compound	space group	case	theory	remark	computed energy band gap [eV]	expt.
CaCuO2	P4/mmm	-	revPBE	-	0.0	band gap = 1.5 eV
C15 ScAl2	-	-	MS2	-	0.0	band gap = 0 eV (C15 (Cu2Mg type), a metal, no gap)
GaBP2	R3m	uniaxial [11-20] strain of +4.5%	PBE	doubtful: the gap is so narrow that the bands may be crossed or inverted	0.1	-
Al3PAsSb	Imm2	-	PBEsol+D3(BJ)	-	1.0	-
rock-salt LiCl	Fm-3m	-	r²SCAN	-	7.4	band gap = 9.33 eV
calcium difluoride	Fm-3m	-	LDA	-	7.4	band gap = 12.5 eV
YScGa2N4	P4mm	at the lattice parameters of YScIn2N4	HSE03	-	0.9	-
half-Heusler HfPtGe	F-43m	+1.6% uniaxial strain along [001]	HSE06@PBE	-	1.3	-
atokite (Pd3Sn)	-	-	PBE	-	0.0	-
WMoN	R3m	-	PBEsol	-	0.0	-
delafossite CuRhO2	-	-	LDA (VWN)	-	0.6	band gap = 1.9 eV (3-layer polytype, powder, absorption edge in diffuse reflectance)
CdBeSSe	R3m	-	PBEsol	-	1.8	-
β-carborundum	-	-	LDA	-	1.3	band gap = 2.39 eV (3C, 298 K)
c-boron nitride	-	(111) plane strained biaxially by +2%	HSE06@PBE	-	5.8	unstrained BN (cubic, F-43m): band gap = 6.5 eV
cadmium germanium nitride	R3m	at the lattice parameters of ZnGeN2	rSCAN	-	0.0	-
hcp yttrium	P6_3/mmc	(0001) plane strained biaxially by +1.5%	AM05	-	0.0	unstrained Y (α, P63/mmc): band gap = 0 eV (a metal, no gap)
α-lithium aluminium oxide	-	-	AM05	-	6.4	-
PbSb2O6-type strontium metaantimonate	P-31m	-	PBE0@PBE	-	5.5	band gap = 5.0 eV (powder, optical)
sodium acid fluoride	I4/mcm	-	HSE06@PBE	-	9.2	-
YGa2	P6/mmm	+3.6% biaxial strain in the (0001) plane, other dimensions held	PBEsol	-	0.0	unstrained YGa2 (C32, P6/mmm): band gap = 0 eV (a metal, no gap)
ZrHf2C3	P-3m1	on the lattice of ZrTa2C3	r²SCAN	-	0.0	-
BeMoO4	F-43m	-	PBE0@PBE	-	6.5	-
rock-salt lanthanum monosulphide	Fm-3m	(001) plane strained biaxially by -0.8%	PBE	-	0.0	unstrained LaS (Fm-3m): band gap = 0 eV (a metal, no gap)
AlTiCN	P3m1	-	HSE06	-	0.7	-